O (Cmme) | HSE06+D3 | mean atomic volume 12.7 Å³/atom
TiVC2 (P63/mmc) | r2SCAN | unit-cell parameter a 2.994 Å | cell parameter along the c axis 9.764 Å | crystallographic density Dx 5.381 g/cm^3 | mean NN distance 2.104 Å
In2Ga2TeS3Se2 (P1) | rev-vdW-DF2 | hole eff. mass (directional harmonic avg.) 1.223 m_e
InTi3N (Cmmm) | LDA | density of electronic states g(E) within roughly 0.2 eV on either side of the Fermi level 0.707 states/eV per atom
InSe (C2/m), -1.5% biaxial strain in the (100) plane | r2SCAN+D3(BJ) (remark: doubtful: it relaxed to a cell whose proportions differ from the given one's by over 8%) | calculated min. direct gap 1.639 eV [lab value: unstrained InSe (rhombohedral, R3m): smallest direct gap = 1.35 eV]
GeSnSe2 (P4/mmm) | SevenNet-l3i5 (machine-learned potential) | lowest Γ-point phonon frequency excluding acoustic modes (imaginary reported as negative) -88.10 cm^-1
InZn3Rh4V4 (I4mm) | PBEsol (remark: doubtful: the cell and its end members may not have kept one structure) | mixing enthalpy with respect to P4/nmm VRhZn and P4/nmm VRhIn 34.82 meV/atom
Cu3Au-type Ir3Nb | PBEsol | mean atomic volume 14.6 Å³/atom [lab value: volume = 14.72 Å³/atom (diffraction)]
sphalerite (zinc sulfide), -1% [001] uniaxial strain | Stillinger-Weber (force field) | strain-induced change in total energy 0.329 meV/atom | uniaxial normal stress (compression negative) -0.533 GPa
HfW3 (P4/mmm), on the lattice of HfNb3 | r2SCAN | mean NN distance 2.907 Å | avg. NN distance at the W site (8 neighbors) 2.907 Å
ZnCdSeTe (I2_12_12_1), at 2 gigapascals | Stillinger-Weber (force field) (remark: without LO-TO splitting) | highest-frequency Γ mode without LO–TO splitting 310 cm^-1
AuRb4HCl2 (P2/m) | PBEsol (remark: doubtful) | hole eff. mass (directional harmonic avg.) 3.230 m_e
Ta2NaKO6 (Fm-3m) | r2SCANh | calculated energy gap 3.46 eV
Hg2SnMgS4 (I-42m) | PET-OMAD-S (machine-learned potential) | lowest Γ-point phonon frequency excluding acoustic modes (imaginary reported as negative) 14.33 cm^-1
SnCu2SiAs4 (I-42m) | HISS | calculated energy gap 0.00 eV
ordered Rb0.5K1.5Se (P-4m2) | PET-OMAD-S (machine-learned potential) | bulk modulus K 17 GPa
Ga2Cd2S5 (P-3m1) | PET-OMAD-S+D3(BJ) (machine-learned potential) | VRH shear modulus G 21.93 GPa | modulus of elasticity (Hill average) 57.80 GPa | single-crystal elastic constant C11 97.12 GPa | single-crystal elastic constant C12 48.67 GPa | single-crystal elastic constant C13 29.92 GPa | single-crystal elastic constant C33 74.35 GPa
Cs2SeF2Cl4 (I4/mmm), +2.25% uniaxial strain along [110] | HSE06 | mean atomic volume 30.9 Å³/atom
MoSiC2 (R3m) | PBEsol | single-crystal elastic constant C13 122.0 GPa | single-crystal elastic constant C33 435.2 GPa | single-crystal elastic constant C44 73.57 GPa | direction-averaged Drude plasma frequency 3.129 eV | ab-plane unscreened plasma frequency 3.446 eV | intraband plasma frequency ωp (E ∥ c) 2.373 eV
Cd2ZnMg2O5 (Imm2) | TM | calculated energy gap 0.63 eV
TaRhCo (P63/mmc), +3% biaxial strain in the (0001) plane, other dimensions held | MGGAC | calculated energy gap 0.00 eV
ThCs2IBr5 (Cm) | r2SCAN | crystallographic density Dx 4.553 g/cm^3 | mean NN distance 3.107 Å | unit-cell parameter a 14.21 Å | unit-cell parameter b 8.036 Å | cell parameter along the c axis 6.544 Å | interaxial angle β in the conventional cell 90.80 degrees
Sn2CaS3 (P-3m1) | PET-MAD-S 1.6 (machine-learned potential) | single-crystal elastic constant C44 45.03 GPa | Voigt-Reuss-Hill Poisson ratio ν_VRH 0.272 | polycrystalline longitudinal elastic wave velocity vl 4.894 km s⁻¹ | transverse acoustic velocity vT in polycrystalline form 2.739 km s⁻¹ | θD from the mean sound velocity 312.6 K
Ru2Zr2Ca (I4/mmm) | PET-OMat-S (machine-learned potential) | lowest Γ-point phonon frequency excluding acoustic modes (imaginary reported as negative) 95.47 cm^-1
Pt2TiS2Se4 (P3m1) | optB88-vdW (remark: doubtful: it includes the strain energy of another functional's geometry) | formation energy -0.69 eV per atom
TlSrCsCl6 (P312) | PBEsol | mean atomic volume 37.0 Å³/atom
Nb2Mo4CuPt (Pmmm) | PBEsol | mean atomic volume 15.3 Å³/atom
Zn2Hg2CdSe5 (I-4m2), +2% equibiaxial strain in (001), other strain components zero | PBEsol | calculated energy gap 0.00 eV
ZnPd3 (Pm-3m) | HSE06 | mean atomic volume 14.6 Å³/atom
Na3K3H4F2 (Cm) | r2SCAN | mean atomic volume 17.4 Å³/atom
NbTi2Si2 (P4/mbm), +3% [110] uniaxial strain | HSE12s+SOC | mean atomic volume 15.3 Å³/atom
L12 Mn3Ge (Pm-3m) | LAK | calculated energy gap 0.00 eV [lab value: Mn3Ge (phase not stated): band gap = 0 eV (a metal, no gap)]